Computed values

## Co5In6 [Immm]
r²SCAN results
largest sphere-integrated spin magnetic moment: 1.34 μ_B

## MgMnGe [Pnma]
r²SCAN results
largest sphere-integrated spin magnetic moment: 3.71 μ_B
stabilization energy of the best altermagnetic state over the best competing magnetic state: -100 meV per magnetic atom
lab value: MgMnGe (P4/nmm): ordered moment = 3.3 μB (for Mn, give or take 0.1, if the moments lie in the basal plane, at 2 K, by neutron diffraction)

## CsGdS2 [P6_3/mmc]
r²SCAN+rVV10 results
largest sphere-integrated spin magnetic moment: 6.97 μ_B
stabilization energy of the best altermagnetic state over the best competing magnetic state: -2.1 meV per magnetic atom

## Ca2LaFe2GaO8 [Pm]
r²SCAN+U results
largest sphere-integrated spin magnetic moment: 3.92 μ_B

## Ti2VGa3 [Immm]
r²SCAN results
largest sphere-integrated spin magnetic moment: 0.99 μ_B

## Ti3CuZn2 [P4/mmm]
r²SCAN results
largest sphere-integrated spin magnetic moment: 0.78 μ_B

## EuPd2Sb2 [P4/nmm]
r²SCAN results
largest sphere-integrated spin magnetic moment: 6.85 μ_B

## Zr3Mn2In [P4/mmm]
r²SCAN results
largest sphere-integrated spin magnetic moment: 3.77 μ_B

## NbCoNiPt [Pmmm]
r²SCAN results
largest sphere-integrated spin magnetic moment: 1.15 μ_B

## GdCuO2 [R-3m]
r²SCAN results
largest sphere-integrated spin magnetic moment: 6.86 μ_B

## EuIrGe3 [I4mm]
r²SCAN results
largest sphere-integrated spin magnetic moment: 6.75 μ_B

## Ni3TiS4 [P-43m]
r²SCAN results
largest sphere-integrated spin magnetic moment: 0.89 μ_B